DFT results

compound; symmetry; case; method; remark; result; observed
ordered W0.5Mo0.5Ni3; #187; -; MACE-MPA-0 (machine-learned potential); -; lowest Γ-point phonon frequency excluding acoustic modes (imaginary reported as negative) 85.04 cm-1; -
aluminum antimonide (AlSb); #216; -; rSCAN; -; "VRH shear modulus G 32.89 GPa; Young's modulus E in the Hill approximation 82.45 GPa; elastic stiffness constant C11 86.55 GPa; elastic stiffness constant C12 40.40 GPa; elastic stiffness constant C44 41.70 GPa"; shear modulus = 33 GPa (polycrystal, 298 K), Young's modulus = 79.4 GPa (zincblende, isotropic polycrystal average), C11 = 87.7 GPa (single crystal, 300 K), C12 = 44.27 GPa (single crystal, 300 K), C44 = 41.6 GPa (cubic ZnS structure)
TiTaSi2; #187; under +1.12% shear between [11-20] and [0001]; DFT-r2SCAN; -; theoretical bandgap energy 0.00 eV; -
Ni2ReSn; #225; -; WC; -; "average DOS within approximately ±0.2 eV of the Fermi level 1.115 states/eV per atom; Fermi velocity averaged over the Fermi surface 2.212 10⁵ m/s; spin polarization near the Fermi level -13.01 %; max. atomic spin moment ms 0.715 μB"; -
NbNiSi; #216; -; MACE-MPA-0 (machine-learned potential); -; incompressibility 176 GPa; -
ordered In0.25Ga0.75Se0.25S0.75; #156; -3% uniaxial deformation along [0001], cell otherwise fixed; PBE+D3(BJ); without LO-TO splitting; top zone-centre optical mode 338 cm-1; -
rock-salt SrTe; Fm-3m; -; DFT-PBE; -; "lattice parameter along the a axis 6.723 angstrom; calculated density 4.703 g/cm³; average nearest-neighbour interatomic distance 3.362 angstrom; minimum first-shell distance around Sr 3.362 angstrom; maximum distance from Sr to its first-shell neighbors 3.362 angstrom"; a = 6.65 Å (rock salt), density = 4.83 g/cm³ (rock-salt)
La3Ga5VO14; #150; -; DFT-r2SCAN; -; total magnetic moment per atom 0.04 μ_B/atom; -
MnVAsP; #156; -; SevenNet-l3i5 (machine-learned potential); without LO-TO splitting; top zone-centre optical mode 344 cm-1; -
Li3CrGe2; #15; -; DFT-PBE; -; max. atomic spin moment ms 3.280 μB; -
Pb3Zn2S3Se2; #8; -; PET-OMat-S (machine-learned potential); -; lowest Γ-point phonon frequency excluding acoustic modes (imaginary reported as negative) 32.63 cm-1; -
B2 nickel monoaluminide; #221; 8 GPa; r2SCAN+rVV10; -; "average DOS within approximately ±0.2 eV of the Fermi level 0.380 states/eV per atom; Fermi velocity averaged over the Fermi surface 7.798 10⁵ m/s; intraband plasma frequency ωp (isotropic average) 7.502 eV; ⟨ρλ⟩ (orientational average) 7.120 10⁻¹⁶ Ω m²"; -
BaAlSn; P-6m2; -; PET-MAD-S 1.6 (machine-learned potential); -; incompressibility 41 GPa; -
cassiterite (tin dioxide); -; +1.5% uniaxial deformation along [100], cell otherwise fixed; PW91; -; lowest Γ-point phonon frequency excluding acoustic modes (imaginary reported as negative) 118.2 cm-1; -
Ce4AuPdCu2; #47; -; DFT-PBE; -; average DOS within approximately ±0.2 eV of the Fermi level 2.339 states/eV per atom; -
KNa2CuO2; #107; -; DFT-PBEsol; -; "elastic stiffness constant C11 76.35 GPa; elastic stiffness constant C12 14.17 GPa; elastic stiffness constant C13 35.06 GPa; elastic stiffness constant C33 51.38 GPa; elastic stiffness constant C44 -0.74 GPa"; -
high-temperature hexagonal cesium copper trichloride; -; 3 GPa; DFT (LDA); doubtful: the smearing may have much effect on the result; total magnetic moment per atom 0.16 μ_B/atom; -
ordered SnS0.5Se0.5; #11; -; PET-MAD-S 1.6 (machine-learned potential); doubtful: it relaxed to a cell whose proportions differ from the given one's by over 8%; relative energy E_rel (reference: Pmn21 ordering) -0.223 meV/atom; -
NbCo; #221; -; AM05; -; "average DOS within approximately ±0.4 eV of the Fermi level 1.273 states/eV per atom; max. atomic spin moment ms 1.017 μB"; -
YScGa2O6; P-3m1; +1.5% biaxial strain in the (10-10) plane; DFT-r2SCAN; -; average electron effective mass 0.37 m_e; -
PbFCl-type yttrium oxychloride; -; -; DFT-PBE; -; average volume per atom 17.2 Å^3/atom; volume = 16.75 Å³/atom (diffraction)
niobium pentoxide (Nb2O5); #25; (010) in-plane biaxial strain of -0.8%; DFT-PBEsol; -; "maximum distance from O to its first-shell neighbors 2.128 angstrom; strain component in the direction normal to (010) 0.518 %"; -
FeLi3; Pm-3m; -; optB88-vdW; -; "average DOS within approximately ±0.2 eV of the Fermi level 1.354 states/eV per atom; Fermi velocity averaged over the Fermi surface 1.847 10⁵ m/s; spin polarization near the Fermi level -72.27 %; max. atomic spin moment ms 2.866 μB"; -
ordered Hf0.5Zr0.5NiSi2; #6; (001) in-plane biaxial strain of +0.75%; DFT (LDA); -; average DOS within approximately ±0.2 eV of the Fermi level 0.294 states/eV per atom; -
cubic double perovskite Sr2ZnMoO6; -; uniaxial strain ∥ [001]: -2%; HSE03; -; theoretical bandgap energy 3.06 eV; unstrained Sr2ZnMoO6 (I4/m): band gap = 2.7 eV (powder, diffuse reflectance)
TaNb5N6; Pmm2; +2% uniaxial strain along [100], other dimensions held; DFT-PBE; -; "average nearest-neighbour interatomic distance 2.234 angstrom; minimum first-shell distance around Ta 2.225 angstrom; maximum distance from Ta to its first-shell neighbors 2.246 angstrom"; -
In2AuSb3; Cc; -; DFT-PBEsol; -; "calculated density 6.734 g/cm³; average nearest-neighbour interatomic distance 2.702 angstrom; lattice parameter along the a axis 7.982 angstrom; b 13.26 angstrom; c 7.860 angstrom; β (conventional cell) 110.2 degrees"; -
In5ScN6; #157; -; DFT-PBEsol; -; "elastic stiffness constant C33 205.9 GPa; elastic stiffness constant C44 47.21 GPa; Poisson's ratio νH in the Hill approximation 0.337; polycrystalline longitudinal elastic wave velocity vl 5.669 km s⁻¹; isotropic aggregate VS 2.811 km s⁻¹; elastic-constant Debye temperature TD 378.7 K"; -
germanium selenide (GeSe); -; two-dimensional structure, lattice fixed to that of GeS; HSE06@PBE; -; theoretical bandgap energy 0.96 eV; -
Ag3LiS2; #72; -; DFT-PBEsol; -; maximum distance from Li to its first-shell neighbors 2.419 angstrom; -
Hf2ZrTiO8; Cmmm; -2.4% biaxial strain in the (010) plane; PET-OMat-S (machine-learned potential); -; average volume per atom 11.8 Å^3/atom; -
CsCdBr3; P63/mmc; +2% uniaxial strain along [11-20]; PBE+D3(BJ); -; "E_strain 1.047 meV/atom; uniaxial stress (tension positive) 0.476 GPa"; -